First-principles data

When Co4YNaO8 [F-43m, No. 216] (-3% (001) biaxial strain) is calculated with r2SCAN, the density is 5.482 g/cm³, the mean distance to the nearest neighbour is 1.942 Å, the shortest distance from Y to its first shell of neighbours is 2.096 Å, the longest distance from Y to its first shell of neighbours is 2.096 Å and the strain normal to the (001) plane is 4.597 %. We ran PBEsol on Cr2CdS4 thiospinel and found that its volume is 18.7 Å³ per atom. In the lab, Cr2CdS4 (Fd-3m) shows a volume of 19.05 Å³/atom (diffraction). When γ-PbGe4O9 (uniaxial strain ∥ [100]: +3.6%) is calculated with PET-MAD-S 1.6 (machine-learned potential), the energy relative to the unstrained cell is 6.502 meV/atom and the uniaxial stress, positive in tension is 4.518 GPa. We ran HSE06 on PbSi2C2 [R3m, No. 160] (remark: doubtful: it includes the strain energy of another functional's geometry) and found that its formation energy is 0.53 eV per atom. When Pd2Pt2La4As3P [C2, No. 5] is calculated with r2SCAN, the lattice constant a is 8.697 Å, the lattice constant b is 15.06 Å, the lattice constant c is 9.212 Å, the density is 8.831 g/cm³, the mean distance to the nearest neighbour is 2.705 Å and the β of the conventional cell is 118.2 °. We ran PBEsol+DMFT on Ca4Ir2Co2AlGa [C2] and found that its largest lasting moment of a d shell in the paramagnet is 0.558 μB, its largest instantaneous moment of a d shell is 1.439 μB and its mass enhancement of the quasiparticles is 1.812. When C3H5AuClN [P2_1/m, No. 11] (under 4 GPa pressure) is calculated with r2SCAN+D3(BJ), the electron effective mass is 1.69 electron masses. When SrWF6 [Fm-3m] (started as Fm-3m) is calculated with PBEsol, the formation energy is -2.86 eV per atom. We ran HSE06 on Li3CrH6 [C2/m] and found that its magnetic moment is 0.30 μB per atom. When Sc4BSb2 [I4/mmm, No. 139] is calculated with PBEsol, the density of states within about 0.2 eV of the Fermi level is 0.688 states/eV per atom. We ran PBEsol on Pd2AgY3Si2Ge [Amm2, No. 38] and found that its density of states within about 0.2 eV of the Fermi level is 0.581 states/eV per atom. We ran PBEsol on Ni3FeMn4 [Pmmm, No. 47] and found that its magnetic moment is 2.05 μB per atom.